First-principles data

With DFT (r2SCAN), we obtain for Sr3SnOSe4 (Pca21) a computed smallest direct gap of 2.25 eV.

With hybrid DFT (HSE06), we obtain for ZnGaAlAs2S (Pmn2_1, orthorhombic) a computed smallest direct gap of 1.92 eV, a crystal density of 4.34 g/cm³ and a signed distance to the hull of all other phases (positive above) of 6 meV atom⁻¹.

Calculations on YAlO3 (Cmcm) with hybrid DFT (HSE06) yield a computed smallest direct gap of 5.07 eV.

With hybrid DFT (HSE06), we obtain for Mg2HfZrO6 (R3) a computed smallest direct gap of 6.46 eV.

With r2SCAN+rVV10, we obtain for YIF8 (P2_1, monoclinic) (treated as non-magnetic) a computed smallest direct gap of 4.27 eV.

With hybrid DFT (HSE06), we obtain for MnGe2O6 (P42/mnm) a computed smallest direct gap of 3.20 eV and a computed Eg^SOC of 3.00 eV.

With DFT (r2SCAN), we obtain for La3MoO6 (P1, triclinic) a computed smallest direct gap of 1.40 eV.

With hybrid DFT (HSE06), we obtain for Mg2TiNbO5N (Pbca) a computed smallest direct gap of 3.62 eV and a computed Eg^SOC of 3.62 eV.

Calculations on SrCr2ReO6 (R-3, rhombohedral) with r2SCAN+U yield a computed smallest direct gap of 2.98 eV.

With DFT (r2SCAN), we obtain for Ge2Si (P-3m1, trigonal) a computed smallest direct gap of 0.75 eV.

With r2SCAN+rVV10, we obtain for Y2SbO5 (P-1, triclinic) a computed smallest direct gap of 2.65 eV.

Calculations on CuWO3 (C2/m, monoclinic) with DFT (r2SCAN) yield a computed smallest direct gap of 0.20 eV.

Calculations on Cu2HfO5 (P2_1, monoclinic) with r2SCAN+U yield a computed smallest direct gap of 0.93 eV.

Calculations on magnesium scandium sulfide (Fd-3m, cubic) with hybrid DFT (HSE06) yield a computed smallest direct gap of 2.63 eV. In the lab, it shows a band gap of 3.0 eV (powder, 300 K, optical).

Calculations on Zn4As2Se (P42/nmc) with r2SCAN+rVV10 yield a computed smallest direct gap of 0.77 eV.

With hybrid DFT (HSE06), we obtain for GeReO4 (Cmmm, orthorhombic) a computed smallest direct gap of 1.91 eV.

With r2SCAN+rVV10, we obtain for CoGeS4 (P1, triclinic) a computed smallest direct gap of 0.40 eV.

Calculations on Pb2RuO4 (P4_2/mbc, tetragonal) with hybrid DFT (HSE06) yield a computed smallest direct gap of 1.95 eV.

Calculations on calcium ferrite-type CaAl2O4 (Pnma) with hybrid DFT (HSE06) yield a computed smallest direct gap of 6.75 eV.

Calculations on Sn(OH)Br (P2_12_12_1, orthorhombic) with r2SCAN+rVV10 yield a computed smallest direct gap of 2.94 eV.

With hybrid DFT (HSE06), we obtain for CdTiN2 (I41/amd) a computed smallest direct gap of 1.81 eV.

Calculations on V5Tc5O24 (C2) with hybrid DFT (HSE06) yield a computed smallest direct gap of 1.58 eV, a crystal density of 3.39 g/cm³ and a signed distance to the hull of all other phases (positive above) of 19 meV atom⁻¹.

Calculations on NbSeO4 (Pnma) with HSE06+D3 yield a computed smallest direct gap of 3.38 eV and a crystal density of 4.70 g/cm³.

Calculations on Sr4Y2(Se2)(P2Se6)Se4 (P-1, triclinic) with DFT (r2SCAN) yield a computed smallest direct gap of 1.62 eV.